First-principles data

| formula | symmetry | observed | functional | volume [Å³ per atom] |
|---|---|---|---|---|
| Y4AlSe2 | R-3m | - | r²SCAN | 26.5 |
| LaZnGa3 | I-4m2 | - | r²SCAN | 19.8 |
| BaGe5 | Imma | volume = 23.24 Å³/atom (293 K, diffraction) | r²SCAN | 23.8 |
| GeSb2Se4 | R-3m | - | r2SCAN+rVV10 | 25.7 |
| Ag3InF6 | P21/c | - | r²SCAN | 14.8 |
| MoTe2 (molybdenum ditelluride) | P-6m2 | MoTe2 (P63/mmc): volume = 24.96 Å³/atom (diffraction) | rev-vdW-DF2 | 25.8 |
| Sr2Ca2Mg | I4/mmm | - | r2SCAN+rVV10 | 42.9 |
| Pd4SiSb | Pnma | - | r2SCANh | 15.9 |